Computed values

compound & space group & system & method & remark & calculated widest DOS gap near the Fermi level E$_F$ [eV] & calculated energy separation between the highest filled and lowest empty states [eV] & experiment \\
\hline
wadsleyite (Mg2SiO4) & Imma & - & r2SCAN+rVV10 & - & 5.577 & 5.577 & Mg2SiO4 (forsterite, olivine, Pnma): band gap = 8.8 eV (approximate) \\
monoclinic In$_2$AlAsSb$_2$ & Pm, #6 & neutral indium-on-aluminum antisite defect (next to 2 As and 2 Sb), simulation box of 24 atoms & r²SCAN & - & 0.214 & 0.214 & - \\
TaPO5 & P4/nmm & neutral P vacancy, 28-atom cell & GW (G₀W₀@r2SCAN) & - & 2.269 & 0.810 & - \\
Tl3AsS3 & R3m & Sn substituting for As, under +1.6% of biaxial strain in the (0001) plane, 1 in 4 & DFT-LDA & doubtful: the moment doesn't fit the electron count, so bands are partly filled on this k-mesh & 0.545 & 0.000 & - \\
thortveitite (Sc$_2$Si$_2$O$_7$) & - & niobium atom occupying a silicon lattice site, 1-in-8 replacement & GGA-PBEsol & - & 3.851 & 0.299 & - \\
Zn7S5Te2 & Cm & neutral S interstitial, 28-atom cell & HSE & - & 2.028 & 2.028 & - \\
monoclinic Hg$_3$SSe$_2$ & Cc, #9 & zinc atom occupying a mercury lattice site (site 3 of 3), 1-in-18 replacement & HISS & - & 0.481 & 0.481 & - \\
Mg2In3GaO8 & R-3m & - & DSH & - & 5.067 & 5.067 & - \\
PbZnTe$_2$ & - & ultrathin sheet & HSE & - & 1.879 & 1.879 & - \\
trigonal ScIn$_4$GaN$_6$ & P3, #143 & neutral gallium-on-indium antisite defect (site 1 of 2), simulation box of 36 atoms & HSE & - & 1.930 & 1.930 & - \\
hexagonal CaF$_2$ & P$\bar{6}$2m, #189 & neutral calcium vacancy defect (site 2 of 2), simulation box of 27 atoms & GGA-PBEsol & - & 7.692 & 0.000 & undoped CaF2 (Fm-3m): band gap = 12.0 eV \\
GeS2 & P42/nmc & I substituting for S, 1 in 16 & HSE06+D3(BJ) & - & 1.870 & 0.000 & undoped GeS2 (amorphous, glass): optical gap = 3.2 eV (approximate) \\
trigonal Sb$_2$Se & P$\bar{3}$m1, #164 & neutral native selenium interstitial, simulation box of 36 atoms & r2SCAN0 & - & 0.278 & 0.278 & - \\
Cs3KS2 & P-4m2 & Se substituting for S, 1 in 8 & AM05 & - & 1.965 & 1.965 & - \\
triclinic BiAs$_2$S$_4$ & P1, #1 & tellurium atom occupying a bismuth lattice site (site 1 of 2), 1-in-4 replacement & PBEsol+D3(BJ) & - & 1.020 & 0.000 & - \\
rhombohedral In$_2$Al$_5$P$_3$Sb$_4$ & R3m, #160 & - & HSE & - & 0.524 & 0.524 & - \\